Simulation summary

r2SCAN+U predicts that NaCa₃MgFeSi₄O₁₄ (P1, #1) has a bulk modulus K of 84 GPa.
r2SCANh gives Ga₂SiTe (I4̄2d, #122) a net magnetization of 0.00 μB/atom.
r2SCAN gives Co₃Se₈ (R3̄, #148) a maximum local magnetic moment of 0.52 Bohr magnetons, a μ0M of 0.06 T, a Fermi-level spin polarization magnitude of 100 % and an E(lowest non-FM order) − E(FM) of 7 meV per magnetic atom.
r2SCAN+U gives Ba₃Mo₂O₇ (I4/mmm, #139) (remark: without LO-TO splitting) a highest Γ-point phonon frequency of 622 cm-1.
r2SCAN predicts that the (111) surface of CaCu3Mn2Ru2O12 (Pn-3) has an E_surf of 1.74 J/m2.
r2SCAN+rVV10 gives AlTaO₄ (Pbcn, #60) a net magnetization of 0.00 μB/atom.
r2SCAN gives Ti₄Mn₃Pt (Pmmm, #47) a spectral width of the hyperbolic region of 0.00 eV, a metric chroma (C*) of 2, a CIE L* of 78, a red–green coordinate a* of 2, a color coordinate b* of 0.0 and a smallest principal value of ħω_p of 3.49 eV.
r2SCAN gives Ba₂TaN₃ (C2/c, #15) a net magnetization of 0.00 μB/atom.
r2SCAN gives the (112̄) surface of rankinite (Ca₃Si₂O₇) an E_surf of 1.00 J/m2.
r2SCAN gives the (013) surface of W₂BeB (Amm2, #38) an E_surf of 3.59 J/m2.
Experimentally, InGeTe3 (R-3) has a thermal conductivity of 1.083 W/(m K) (polycrystal, 300 K, less the electrons' part, total conductivity less the Wiedemann-Franz electronic part). Boltzmann equation in the hybrid HSE06+D3 predicts that InGeTe₃ (P3̄1m, #162) (remark: relaxed again to a c axis 8% shorter than its try's) has a κL,max/κL,min at 300 K (HSE06, BTE) of 2.21, an off-diagonal share of the lattice thermal conductivity at 300 K in an HSE06 BTE calculation of 7.26 %, a HSE06 mean relative line width of the phonon modes at 300 K from the Peierls-Boltzmann equation of 3.03 %, a lattice thermal conductivity along the least conductive direction at 300 K (BTE, HSE06) of 0.90 W/m-K and a Tr(κph)/3 at 300 K at the HSE06 level of 1.64 W/m-K.
r2SCAN+rVV10 predicts that Y₅AuTe₄ (I4/m, #87) has a volumetric mass density of 6.70 g/cm^3, a ΔE vs. competing phases of 21 meV per atom, a cohesive energy of the solid of 5.01 eV per atom and a total density of states (TDOS) at EF of 0.28 per eV per atom.
r2SCAN gives Na₂Se₂O₇ (P1̄, #2) a bulk modulus K of 30 GPa.
DD-RSH-CAM with spin-orbit coupling gives AgGaSnS₄ (I4̄, #82) a calculated bandgap of 3.14 eV.
r2SCANh predicts that monoclinic Bi₂Te₂O₅(TeO₃)₂ has a static dielectric constant ε0 of 25.8.
r2SCAN, from the optical spectrum predicts that MnPtAl (P6₃/mmc, #194) has an intraband plasma frequency of 6.47 eV.
r2SCAN+U predicts that LiNi₃AlO₅ (C2/m, #12) has a calculated minimum direct band gap of 3.58 eV.
r2SCAN+rVV10 predicts that Hf₃C₂As (P6₃/mmc, #194) has a volumetric mass density of 12.06 g/cm^3, a ΔE vs. competing phases of -3 meV per atom, a cohesive energy of the solid of 7.61 eV per atom and a total density of states (TDOS) at EF of 0.29 per eV per atom.
r2SCAN gives ScTiAs (I4/mmm, #139) an atomic volume of 17.9 Å^3/atom.
r2SCAN, of the electrons alone, at long wavelengths predicts that Sr₂P₆O₁₇ (P2₁, #4) has a double refraction of 0.008 and a refr. index of 1.586.
r2SCAN's bands fitted to HSE06's (with spin-orbit coupling) predicts that HgGa₄As₄Se (Imm2, #44) (temperature: 600, bands: hse06, carriers: electrons, doping: 19) has an Eg used (HSE06+SOC) of 0.96 eV.
r2SCAN gives CaFe2O4-type BaHo₂O₄ an atomic volume of 15.3 Å^3/atom.
Experimentally, CoSb2O6 (P42/mnm) has an optical gap of 1.82 eV (powder, UV-visible spectroscopy). r2SCAN+U predicts that CoSb₂O₆ (P3̄1m, #162) has a calculated bandgap of 2.37 eV.
r2SCAN gives Zn₃BeS₄ (P4̄3m, #215) a formation energy from the elements of -1.02 eV per atom.